Computed values

## WCu7 (space group Fm-3m)
DFT-PBEsol results
volume: 12.1 Å³ per atom

## Be3HgTe4 (space group P-43m)
SevenNet-0 (machine-learned potential) results
volume: 25.5 Å³ per atom

## TiNbCo4 (space group F-43m, #216)
DFT (r2SCAN) results
volume: 12.1 Å³ per atom

## CaGe2O5 (space group P-1), at 3 GPa
PET-OMat-S+D3(BJ) (machine-learned potential) results
volume: 11.3 Å³ per atom
experiment: CaGe2O5 (P-1) at ambient pressure: volume 11.35 Å³/atom (diffraction)

## Y2Co5P2 (space group P4/mmm, #123)
PET-OMat-S (machine-learned potential) results
volume: 14.2 Å³ per atom

## ZrTa2Fe3 (space group P4/mmm, #123), (001) in-plane biaxial strain of +1.2%
EAM (force field) results
volume: 14.5 Å³ per atom

## ordered Pb3Si0.5Ge0.5O (space group P4/mmm, #123)
DFT (LDA) results
volume: 23.2 Å³ per atom

## Mn2N (dimanganese nitride) (space group Pnnm, #58), (001) in-plane biaxial strain of +2%
MS0 results
volume: 10.1 Å³ per atom

## HfPdHg2 (space group P4/mmm)
MS-PBEl results
volume: 19.2 Å³ per atom

## Ca2CuO3 (space group Immm)
MACE-MPA-0 (machine-learned potential) results
volume: 12.9 Å³ per atom
experiment: volume 12.56 Å³/atom (diffraction)

## Ni2Cu2In5Bi (space group P3m1)
r2SCAN+rVV10 results
volume: 18.9 Å³ per atom

## Ga4Al2PSb5 (space group R3), -4.5% biaxial strain in the (10-10) plane
hybrid DFT (HSE06) results
volume: 25.8 Å³ per atom

## ordered Sr2Mg0.5Zn0.5Sb2 (space group Cm, #8), (001) in-plane biaxial strain of -1.5%
PET-OMAD-S (machine-learned potential) results
volume: 31.7 Å³ per atom

## TiRuFe2 (space group P4/mmm, #123)
revTPSS results
remark: not the ground state; doubtful
volume: 13.0 Å³ per atom

## K2TiN2 (space group P-3m1, #164), (0001) in-plane biaxial strain of -2.4%
rev-vdW-DF2 results
volume: 17.4 Å³ per atom

## CdTiN2 (space group I-42d, #122)
MS1 results
volume: 14.1 Å³ per atom

## C6Al2Cl10N2S4 (space group P-1, #2)
r2SCAN+D3(BJ) results
volume: 21.8 Å³ per atom
experiment: volume 22.63 Å³/atom (293 K, diffraction)

## hexagonal sodium carbonate, (0001) in-plane biaxial strain of -1%
DFT (LDA) results
volume: 11.4 Å³ per atom
experiment: unstrained Na2CO3 (C2/m): volume 11.39 Å³/atom (110 K, diffraction)

## Mo2CoNiSi2 (space group F-43m, #216)
PET-OMat-S (machine-learned potential) results
volume: 14.4 Å³ per atom

## ilmenite lithium niobate, +0.75% axial strain in the [1-100] direction
hybrid DFT (HSE06) results
volume: 11.2 Å³ per atom
experiment: unstrained LiNbO3 (R-3): volume 11.26 Å³/atom (diffraction)

## La3Pt2N3P2 (space group I4/mmm)
DFT (r2SCAN) results
volume: 17.2 Å³ per atom

## ordered SnS0.2Te0.8 (space group R-3m, #166), under 8 GPa pressure
DFT-PBEsol results
volume: 26.0 Å³ per atom

## BaNb4O6 (space group P4/mmm, #123)
DFT (LDA) results
volume: 12.6 Å³ per atom

## PdAsSe (space group P2_13, #198)
MACE-MPA-0 (machine-learned potential) results
volume: 19.3 Å³ per atom
experiment: volume 18.87 Å³/atom (diffraction)